DFT results

We ran PET-OMat-S (machine-learned potential) on ordered In1.5Ga0.5O3 in No. 146 and found that its volume per atom is 12.4 Å3/atom.

We ran SevenNet-0 (machine-learned potential) on Mg2ZnO3 in No. 12 and found that its volume per atom is 9.8 Å3/atom.

We ran PBE+D3(BJ) on GeSSe in No. 156 and found that its volume per atom is 20.8 Å3/atom.

When BeZnSeTe in No. 156 (-0.75% equibiaxial strain in (0001)) is calculated with DFT (PBE), the volume per atom is 22.9 Å3/atom.

We ran DFT (PBEsol) on ordered Ga0.5In0.5P in No. 156 and found that its volume per atom is 22.7 Å3/atom.

We ran SevenNet-0 (machine-learned potential) on wurtzite GaSb in P63mc (-0.5% uniaxial strain along [11-20]) and found that its volume per atom is 30.0 Å3/atom.

We ran r2SCAN meta-GGA on Bi2Se in No. 164 and found that its volume per atom is 31.6 Å3/atom.

When cubic cesium lead bromide in No. 221 (+1.5% equibiaxial strain in (111)) is calculated with PET-OMat-S (machine-learned potential), the volume per atom is 43.8 Å3/atom. In experiments on unstrained CsPbBr3 (Pm-3m), the volume is 40.45 Å³/atom (diffraction).

We ran WC on HgZn3S3Se in No. 156 and found that its volume per atom is 21.9 Å3/atom.

We ran PET-OMat-S (machine-learned potential) on ordered CoGe0.5Si0.5 in No. 31 and found that its volume per atom is 12.5 Å3/atom.

When ordered Ge0.25Si0.75O2 in No. 12 (uniaxial [001] strain of +2%) is calculated with rigid-ion Morse (force field), the volume per atom is 8.7 Å3/atom.

When MgPbBi2 in No. 123 (-1.2% equibiaxial strain in (001)) is calculated with PET-OMAD-S (machine-learned potential), the volume per atom is 28.0 Å3/atom.

When Ru6PdNiSi4 in No. 6 (-1.5% equibiaxial strain in (001)) is calculated with DFT (PBE), the volume per atom is 13.0 Å3/atom.

We ran DFT (PBEsol) on LiInPtSn in No. 216 and found that its volume per atom is 17.8 Å3/atom.

When P4O3S3 in No. 5 is calculated with PBE+D3(BJ), the volume per atom is 18.4 Å3/atom.

We ran DFT (PBE) on Y2CdP2Br2 in No. 160 (-1.5% equibiaxial strain in (0001)) and found that its volume per atom is 29.5 Å3/atom.